First-principles data

Formula, Symmetry, System, experiment, Method, Remark, Result
orthorhombic lanthanum rhodate, -, "(001) surface, slab thickness = 10.9 Å", -, PET-MAD-S 1.6 (machine-learned potential), -, surface energy 1.49 J/m^2
FeCoMnNi, "P4mm, tetragonal", "(110) surface, slab thickness = 8.2 Å", -, PBEsol, -, total magnetic moment per atom 2.20 μB per atom
TaN (tantalum nitride), "P-62m, hexagonal", "oxygen-for-nitrogen substitution (O_N), 1 of 18 replaced", -, PBE, doubtful: it includes the strain energy of another functional's geometry, substitution energy E_sub -0.39 eV
α-silicon nitride, -, "antimony-for-silicon substitution (Sb_Si) (site 2 of 2), 1 of 12 replaced", "undoped Si3N4 (P31c): optical gap 5.6 eV (powder, diffuse reflectance edge)", PBE+D3(BJ), -, calculated widest DOS gap near the Fermi level EF 1.592 eV; calculated gap between the highest occupied and lowest unoccupied levels 0.162 eV
TaSnS2Se2, "Pm, monoclinic", "antimony-for-selenium substitution (Sb_Se) (next to 2 Sn and 1 Ta), 1 of 8 replaced", -, r²SCAN+rVV10, doubtful: it includes the strain energy of another functional's geometry, substitution energy E_sub 1.50 eV
Hf2ZrSTeSe4, Cm, -, -, r²SCAN+D3(BJ), -, Se–neighbour distance averaged over the 3 closest atoms 2.670 angstrom; Te–neighbour distance averaged over the 3 closest atoms 2.893 angstrom
Ge2BiSbTe5, "Cm, monoclinic", "neutral vacancy on the tellurium sublattice (V_Te) (site 4 of 5), 36-site supercell", -, PBEsol, -, calculated gap between the highest occupied and lowest unoccupied levels 0.000 eV
Hf2ZrC3, Immm, "(001) surface, 4.9 Å film", -, PBEsol, -, average DOS within approximately ±0.2 eV of the Fermi level 0.526 states/eV per atom
SnBeS2, "Cm, monoclinic", "sheet, 2-layer slab", -, r²SCAN+D3(BJ), -, calculated Eg (direct) 2.858 eV
Zr2AuSe4, "Fd-3m, cubic", -, -, MACE-MPA-0 (machine-learned potential), -, arithmetic mean of the Voigt and Reuss shear moduli 13.53 GPa; modulus of elasticity (Hill average) 38.22 GPa; C11 84.58 GPa; C12 66.42 GPa; C44 17.68 GPa; max. Γ phonon freq. (computed cell) 226.6 1/cm
ordered Ga0.6Al0.4As, "Cm, monoclinic", "(010) surface, slab thickness = 6.0 Å", -, PBEsol, -, mean nearest-neighbour (NN) spacing 2.453 angstrom; film thickness (nucleus to nucleus) 4.522 angstrom; minimum distance between any two atoms 2.435 angstrom
NbWTe4, P-6m2, "neutral Nb vacancy, 24-atom cell, from the pure elements", -, rev-vdW-DF2, -, E_form 2.48 eV